Simulation summary

compound	space group	case	theory	remark	formation energy from the elements [eV per atom]	observed
AlB3N3Sb	Pmm2	-	r²SCAN+D3(BJ)	-	-0.03	-
BaSr2V3O9	C2221	-	PBE+U	-	-2.90	-
cadmium vanadium rhodium oxide (Cd3VRhO6)	P-1	-	PBE+U	-	-1.53	-
CuIn4	I4/mmm	-	PET-OMat-S (machine-learned potential)	doubtful: it relaxed to a cell whose proportions differ from the given one's by over 8%	0.05	-
barium scandium tantalum oxide (Ba2ScTaO6)	P4/mmm	-	DFT-PBE	doubtful: it includes the strain energy of another functional's geometry	-3.09	-
indium oxide (In2O3)	P-42_1c	-	MACE-MPA-0 (machine-learned potential)	-	-1.57	In2O3 (bixbyite, Ia-3): formation enthalpy = -926 kJ/mol
AlInN2	P2/m	P2/m order with 56% unlike pairs	DFT-PBEsol	-	-0.46	-
TiLaNO2	Pmma	-	DFT-PBEsol	-	-2.77	-
GeBi3SbTe7	P3m1	-	rev-vdW-DF2	-	-0.18	-
cesium zinc chloride (Cs3ZnCl5)	I4/mcm	-	DFT-PBE	-	-1.84	-
MoWS2Se2	P3m1	-	rev-vdW-DF2	-	-0.80	-
HfZrN2F2	P-4m2	-	TPSS	-	-2.36	-
SnSiO4	P2	-	DFT-PBEsol	-	-2.07	-
Ta3Si4C5Ge2	Cm	-	DFT-PBE	-	0.18	-
WZrS3Te	P-6m2	-	DFT (LDA)	doubtful: it includes the strain energy of another functional's geometry	-0.95	-
Sn3GeSe4	P4/mmm	-	DFT-PBEsol	-	-0.38	-
anatase HfO2	I4_1/amd	-	DFT (LDA)	doubtful: it includes the strain energy of another functional's geometry	-3.83	HfO2 (P21/c): formation enthalpy = -1145 kJ/mol (298 K, Barin thermochemical tables)
lithium aluminum chloride (LiAlCl4)	-	ultrathin sheet	DFT-PBE	-	-1.66	-
copper gallium tin oxide (CuGaSn2O6)	R3	-	DFT-PBE	doubtful: it includes the strain energy of another functional's geometry	-1.20	-
barium aluminum niobium selenide (Ba2AlNbSe6)	P4/mmm	-	PW91	doubtful: it includes the strain energy of another functional's geometry	-1.17	-
Si3C	P3m1	-	DFT-PBEsol	-	0.28	-
SbNbAs2Cl2	P-6m2	-	PET-MAD-S 1.6 (machine-learned potential)	doubtful: it includes the strain energy of another functional's geometry	-0.17	-
MoWN2F2	P-6m2	-	DFT (LDA)	doubtful: it includes the strain energy of another functional's geometry	-0.48	-
aluminum gallium phosphide (AlGaP2)	P-4m2	-	PBEsol+D3	doubtful: it includes the strain energy of another functional's geometry	-0.48	-
strontium aluminum titanium oxide (SrAl2TiO6)	I-42m	-	r²SCAN+rVV10	doubtful: it includes the strain energy of another functional's geometry	-3.19	-
delta-TaN	Fm-3m	-	PET-MAD-S 1.6 (machine-learned potential)	-	-0.98	TaN (phase not stated): formation enthalpy = -58.2 kcal/mol (298 K)
Ga3Te2S	P-3m1	P3m1 ordered phase, 17% dissimilar pairs	DFT-PBEsol	-	-0.29	-
nickel cobalt silicide (NiCo3Si4)	R3	-	DFT-PBEsol	-	-0.69	-
TiO	Pm-3m	-	DFT-PBEsol	-	-2.57	TiO (phase not stated): formation enthalpy = -520 kJ/mol
Be3HgS2Te2	R3m	-	PBEsol+D3(BJ)	-	-0.40	-
strontium zirconium titanium oxide (Sr2ZrTiO6)	P4/mmm	-	WC	doubtful: it includes the strain energy of another functional's geometry	-3.27	-
NbHfCN	R3m	-	rev-vdW-DF2	doubtful: it includes the strain energy of another functional's geometry	-1.31	-